{"compound": "strontium palladium sulfide SrPdS2", "space_group": "Cmcm", "method": "DFT-HSE06", "calculated bandgap energy [eV]": 1.45}
{"compound": "RhIBr2", "space_group": "C2/m", "method": "DFT-HSE06", "calculated bandgap energy [eV]": 2.10}
{"compound": "magnesium aluminum selenide MgAl2Se4", "space_group": "I-42m", "method": "DFT-HSE06", "calculated bandgap energy [eV]": 3.12}
{"compound": "silver arsenate", "space_group": "P-43n", "method": "DFT-HSE06", "calculated bandgap energy [eV]": 1.25, "observed": "band gap = 1.55 eV (powder, diffuse reflectance)"}
{"compound": "Na2V3SeS6", "space_group": "Amm2", "method": "DFT-HSE06", "calculated bandgap energy [eV]": 0.88}
{"compound": "intermetallic Zr3Ir2Sn3", "space_group": "P-62m", "method": "DFT-r2SCAN", "calculated bandgap energy [eV]": 0.00}
{"compound": "scandium tin nitride Sc3SnN2", "space_group": "P63/mmc", "method": "DFT-HSE06", "calculated bandgap energy [eV]": 0.00}
{"compound": "tellurium trioxide", "space_group": "C2/m", "method": "GW (G0W0@r2SCAN)", "calculated bandgap energy [eV]": 4.77, "observed": "TeO3 (VF3-type rhombohedral (phase I, beta-TeO3), R-3c): band gap = 3.25 eV (powder)"}